Mn2ZrTiO6 (R3); rigid-ion Morse (force field) (remark: not the ground state); volume: 11.7 Å³/atom
GaInPd$_4$ (P$\bar{6}$m2, #187); MACE-MPA-0 (machine-learned potential); volume: 16.2 Å³/atom
chromium(VI) oxide (CrO$_3$) (Ama2, #40), (001) plane strained biaxially by -3.6%; PET-OMat-S+D3(BJ) (machine-learned potential); volume: 14.0 Å³/atom; vs expt.: unstrained CrO3 (Ama2): volume 14.71 Å³/atom (diffraction)
MnO$_4$TiZn (Imma, #74), -1.5% axial strain in the [001] direction; GGA-PBE; volume: 11.3 Å³/atom